Calculated properties

Within vdW-DF2, CuAlO2 in R3m (remark: doubtful: it relaxed to a cell whose proportions differ from the given one's by over 8%) is found to have a volume of 12.3 Å³/atom. Experiment gives CuAlO2 (R-3m) a volume of 10.04 Å³/atom (diffraction).
FeIr2Rh in I-4m2 was studied in SevenNet-l3i5 (machine-learned potential), where its volume equals 13.7 Å³/atom.
Within r²SCAN, Hg5MgSeTe5 in #156 (uniaxial strain ε = -0.75% along [1-100]) is found to have a volume of 34.0 Å³/atom.
Within r²SCAN, Mg3Pb3Se5Te in P3m1 is found to have a volume of 32.9 Å³/atom.
Within PET-MAD-S 1.6+D3(BJ) (machine-learned potential), MgZn2HgSe4 in I-4 is found to have a volume of 24.8 Å³/atom.
PdTi in #129 was studied in PBEsol, where its volume equals 15.3 Å³/atom. When PdTi (Pm-3m) is measured, the volume is 16.08 Å³/atom (diffraction).
C18H12F4 in #2 was studied in HSE06+D3, where its volume equals 10.1 Å³/atom. Experimentally, it has a volume of 10.41 Å³/atom (183 K, diffraction).
Sn2InNi4Sb in #25 was studied in HSE06, where its volume equals 16.1 Å³/atom.